GeSiN2O (Cc, #9), (001)-plane biaxial strain: +1.5%, cell clamped out of plane by GGA-PBEsol => strain energy 4.535 meV atom⁻¹, mean in-plane normal stress in the tension-positive convention 3.906 GPa
TiSiC2 (P-4m2, #115) by GGA-PBE => bulk modulus K 180 GPa
WCu (P4/nmm, #129), biaxial ε∥ = +0.8%, (100) plane by PET-MAD-S 1.6 (machine-learned potential) => strain energy 1.575 meV atom⁻¹, mean in-plane normal stress in the tension-positive convention 2.216 GPa
rocksalt AgCl, initial structure: rock salt by MACE-MPA-0+D3(BJ) (machine-learned potential) => formation energy from the elements -0.56 eV atom⁻¹; vs measured: formation enthalpy = -127 kJ/mol (cubic, 298 K)
BiSbSe2Te (R3m, #160), biaxial ε∥ = -1.5%, (0001) plane by HSE => calculated bandgap energy 0.73 eV; vs measured: unstrained BiSbSe2Te (tetradymite solid solution, R-3m): band gap = 0.3 eV (77 K, scanning tunneling spectroscopy)
In2Al2N3As (Pm, #6), [100]–[010] shear strain: +2.25% by GGA-PBEsol => strain energy 1.078 meV atom⁻¹, shear stress τ 1.001 GPa
3C-SiC, +3.6% uniaxial deformation along [110], cell otherwise fixed by GW (G0W0@PBE) => calculated bandgap energy 1.94 eV; vs measured: unstrained SiC (β (cubic, 3C), F-43m): band gap = 2.3 eV
Co4HfZrGe4 (Cmmm) by GGA-PBE => formation energy from the elements -0.44 eV atom⁻¹